{"formula": "ScF3", "sg": "Pnma", "case": "temperature: 300", "xc": "Boltzmann equation in r²SCAN", "r2SCAN direction-averaged lattice thermal conductivity κL at room temperature [W m-1 K-1]": 4.01, "lowest directional κL at room temperature (r2SCAN, phonon BTE) [W m-1 K-1]": 3.21, "lattice thermal conductivity anisotropy ratio κ_max/κ_min at room temperature (BTE, r2SCAN)": 1.58, "mean relative phonon linewidth at room temperature (r2SCAN) [%]": 3.4, "coherence fraction κC/(κP + κC) at room temperature from r2SCAN BTE calculations [%]": 19, "experimental value": "ScF3 (Pm-3m): thermal conductivity = 9.6 W/(m K) (single crystal, 300 K, absolute steady-state axial heat flow)"}
{"formula": "LiMn2CuAs2", "sg": "Ibam, #72", "xc": "r²SCAN", "volume [Å³ per atom]": 17.1}
{"formula": "AuTeSe", "sg": "P2/c, #13", "xc": "r²SCAN+rVV10", "volume [Å³ per atom]": 24.8}
{"formula": "TeS7", "sg": "Cm, #8", "xc": "r²SCAN", "volume [Å³ per atom]": 31.4}
{"formula": "HgCd(SCN)4", "sg": "I-4", "xc": "r²SCAN", "volume [Å³ per atom]": 20.4}
{"formula": "NaBiNb2S4", "sg": "R-3m, #166", "xc": "r²SCAN+rVV10", "width of the transparency window above the lowest plasmon [eV]": 0.00, "spectral width of the hyperbolic region [eV]": 0.65, "metric chroma (C*)": 7, "L* value": 68, "CIELAB a*": 5, "b* color value (+ yellow, − blue)": -4}
{"formula": "CsGaCl4", "sg": "Pnma, #62", "xc": "r²SCAN+rVV10", "highest Γ-point phonon frequency without LO–TO splitting [cm-1]": 398, "frequency of the most intense Raman mode in the 120–400 cm⁻¹ range [cm-1]": 350, "dS/dΩ of the strongest Raman line within 120–400 cm⁻¹ [10⁻⁹ per cm and steradian]": 129.8, "total Raman scattering efficiency in the 120–400 cm⁻¹ range (excluding LO modes) [10⁻⁹ per cm and steradian]": 290.6, "area of the most intense Raman band in the 120–400 cm⁻¹ range as a percentage of the full-spectrum area [%]": 38}
{"formula": "Y2Co2I", "sg": "P63/mmc, #194", "xc": "r²SCAN+rVV10", "calculated bandgap energy [eV]": 0.00}